DFT results

At the r²SCAN level, Ta₃Na₄SbO₁₂ [P1̄] shows a volume of 11.6 Å³/atom.
At the PBE level, ordered ZnS₀.₈Se₀.₂ [R3m] shows a volume of 20.8 Å³/atom.
According to PBEsol, Sn₂SiGeO₈ [Immm] has a volume of 10.4 Å³/atom.
At the PBEsol level, ordered Ta₀.₅Nb₀.₅N [Imm2] shows a volume of 10.6 Å³/atom.
According to rigid-ion Morse (force field), TiZrSrBaO₆ [Pmmm] has a volume of 13.5 Å³/atom.
As measured, CaSi2 (P-3m1) has a volume of 22.25 Å³/atom (diffraction). At the r²SCAN level, 3R-calcium disilicide [R3̄m] shows a volume of 22.4 Å³/atom.
According to PBE, Sn₂Cu₃Co₃ [Pmm2] (remark: doubtful) has a volume of 13.9 Å³/atom.
According to r²SCAN, NaK₃TeSeO₈ [P3m1] has a volume of 16.6 Å³/atom.
According to PBEsol, CoMnV₂ [P4/mmm] has a volume of 11.6 Å³/atom.
According to GFN1-xTB (tight binding), Al2AsP [P-4m2] has a volume of 21.4 Å³/atom.
At the PBEsol level, InGa2Al3Sb6 [Cm] shows a volume of 29.9 Å³/atom.
At the PBEsol level, Ga3In2Sb5 [R3m] shows a volume of 31.0 Å³/atom.
According to PBE, Al4GaAs3Sb2 [R3m] has a volume of 26.2 Å³/atom.
In experiments on Al (Fm-3m), the volume is 16.41 Å³/atom (diffraction). At the r²SCAN level, fcc aluminum shows a volume of 15.9 Å³/atom.
At the PET-OMat-S (machine-learned potential) level, NiIrSi₂ [Pmn2₁] shows a volume of 13.5 Å³/atom.
Experimentally, S (Fddd) has a volume of 25.32 Å³/atom (diffraction). At the r2SCAN+D3(BJ) level, S [P3221] shows a volume of 24.9 Å³/atom.
At the PET-OMat-S (machine-learned potential) level, Ga2Al2P3As [Cm] shows a volume of 21.5 Å³/atom.
In experiments on HfB2 (P6/mmm), the volume is 9.90 Å³/atom (diffraction). At the RPBE level, hafnium diboride (HfB₂) [Cmmm] shows a volume of 10.1 Å³/atom.
At the MACE-MPA-0 (machine-learned potential) level, AlGa₃InBP₆ [P1] shows a volume of 20.0 Å³/atom.
At the PBE level, Ni₂FeB₃ [C2/m] shows a volume of 8.0 Å³/atom.
According to SevenNet-l3i5 (machine-learned potential), LuNi2B2C [I4/mmm] has a volume of 10.6 Å³/atom.
At the PBE level, Co3Fe [Pm-3m] shows a volume of 11.1 Å³/atom.
According to PBE, NbTaY₂O₈ [P1̄] has a volume of 13.4 Å³/atom.
In the lab, SiO2 (C2/c) shows a volume of 12.67 Å³/atom (298 K, diffraction). At the rigid-ion Morse (force field) level, moganite (silica) (remark: doubtful) shows a volume of 12.1 Å³/atom.